Simulation summary

When PdNiGeSi (Pmc21) (-2.4% uniaxial strain along [100]) is calculated with LDA, the average DOS within approximately ±0.2 eV of the Fermi level is 0.261 states/eV per atom, the strain energy is 2.792 meV per atom and the longitudinal stress in uniaxial tension (+) or compression (−) is -2.090 GPa.
When C4CrTi4V (C2/m) ((001)-plane biaxial strain: -2.4%) is calculated with SevenNet-0 (machine-learned potential), the cell volume per atom is 11.0 A^3/atom.
We ran PBEsol on InNiPd (P4/nmm) and found that its cell volume per atom is 15.6 A^3/atom.
When BrGa2Sb (Cm) is calculated with PBE+D3(BJ), the cell volume per atom is 28.4 A^3/atom.
When ordered Hf0.25Zr0.75O2 (I-42m) ((110)-plane biaxial strain: -0.8%) is calculated with PET-OMAD-S (machine-learned potential), the strain energy is 1.280 meV per atom and the mean in-plane stress σ∥ (positive = tensile) is -2.386 GPa.
When AuCdSb (P4/nmm) is calculated with LDA, the cell volume per atom is 23.8 A^3/atom.
We ran r2SCAN+rVV10 on Ca2SnGeF8 (P4mm) and found that its ρ is 4.267 g/cc, its average nearest-neighbor distance is 2.155 Å, its a-axis lattice constant is 4.118 Å, its c-axis lattice parameter is 9.716 Å and its mean radius of the first coordination shell around the calcium site is 2.571 Å.
When Al3As4Ga5P4 (Cm) is calculated with HSE06, the computed minimum vertical band gap is 2.338 eV.
We ran PET-OMat-S (machine-learned potential) on Zn2AsI (P3m1) (remark: without LO-TO splitting) and found that its highest optical phonon frequency at Γ is 170 cm-1.
When molybdenum mononitride (MoN) (P6_3/mmc) is calculated with PBEsol, the cell volume per atom is 9.8 A^3/atom. In experiments on MoN (P63mc), the volume is 10.01 Å³/atom (diffraction).
We ran SevenNet-l3i5 (machine-learned potential) on NbO2S2Y (P-4m2) and found that its cell volume per atom is 16.7 A^3/atom.
We ran PBEsol on I2P2PtZr (Pm) (remark: doubtful: it includes the strain energy of another functional's geometry) and found that its formation energy is -0.57 eV atom⁻¹.
When AlVZn2 (P4/mmm) (under biaxial strain of -3% in the (100) plane, other dimensions fixed) is calculated with LDA, the average DOS within approximately ±0.2 eV of the Fermi level is 0.296 states/eV per atom, the ⟨vF⟩ is 4.787 10⁵ m/s, the strain energy is 27.57 meV per atom and the mean in-plane stress σ∥ (positive = tensile) is -12.19 GPa.
When HfN4NbTa2 (P3m1) is calculated with PBE, the average DOS within approximately ±0.2 eV of the Fermi level is 0.420 states/eV per atom.
When O5Sr2Zn3 (Immm) (at 4 GPa) is calculated with PBE, the computed minimum vertical band gap is 1.330 eV.
We ran PBEsol on Pb3CdTe4 (Imma) (-0.8% biaxial strain in the (100) plane) and found that its cell volume per atom is 31.5 A^3/atom.
When AsCuLi2 (Fm-3m) is calculated with PBE+D4, the average DOS within approximately ±0.2 eV of the Fermi level is 0.305 states/eV per atom and the ⟨vF⟩ is 5.926 10⁵ m/s.
When As2BaNi2 (C2/m) is calculated with PET-OMat-S (machine-learned potential), the formation energy is -0.64 eV atom⁻¹.
We ran PBE on Mg2S4SeZn3 (R3m) (ε_[11-20] = +1.5%, uniaxial) and found that its a-axis lattice constant is 3.952 Å, its c-axis lattice parameter is 48.55 Å, its ρ is 3.393 g/cc, its average nearest-neighbor distance is 2.401 Å, its min. S–1NN distance is 2.357 Å and its first-shell S bond distance (max.) is 2.470 Å.
We ran MACE-MPA-0 (machine-learned potential) on CoCu (P3m1) and found that its relative energy E_rel (reference: P63/mmc ordering) is -79.64 meV per atom.
When spinel nickel orthogermanate ((001)-plane biaxial strain: -1.6%) is calculated with PBEsol, the computed band-gap energy is 0.54 eV.
We ran HSE06@PBE on Hf3O8Si (P2/m) and found that its computed band-gap energy is 4.90 eV.
We ran PBE on CrMoSn4 (P6_222) and found that its net magnetic moment μ is 0.07 μ_B/atom.
When ordered Al0.5Ga0.5As (F-43m) is calculated with LDA (remark: doubtful: it includes the strain energy of another functional's geometry), the relative energy E_rel (reference: P-4m2 ordering) is -1.177 meV per atom.
When anatase HfO2 (I41/amd) (+3.6% shear strain between [110] and [001]) is calculated with PBE, the computed band-gap energy is 4.66 eV. When unstrained HfO2 (monoclinic, P21/c) is measured, the band gap is 5.7 eV.
We ran PBE on Cr2N5Ti2Zr (R3m) (ε_[0001] = +1%, uniaxial) and found that its computed band-gap energy is 0.00 eV.
We ran PBEsol on HfO6Sr2Ti (Pmm2) and found that its me* is 1.50 m0.
We ran PBE on HfNiSi2 (Pmma) (at 12 GPa) and found that its cell volume per atom is 14.1 A^3/atom.
When ZnGa2Te4 (Ama2) is calculated with PBE, the computed band-gap energy is 0.29 eV. Experiment gives ZnGa2Te4 (defect chalcopyrite, I-4) a band gap of 1.35 eV (298 K, structure uncertain).
When Hf2TcFe3 (P63/mmc) is calculated with PBE, the formation energy is -0.34 eV atom⁻¹.
We ran PBEsol on a 2D sheet of S8Sn2TiZr and found that its computed band-gap energy is 0.81 eV.
We ran PBE on BBi2Ga (P3m1) ((0001)-plane biaxial strain: +1.6%) and found that its a-axis lattice constant is 4.255 Å, its c-axis lattice parameter is 7.046 Å, its ρ is 7.494 g/cc, its average nearest-neighbor distance is 2.523 Å, its min. Ga–1NN distance is 2.705 Å and its first-shell Ga bond distance (max.) is 2.782 Å.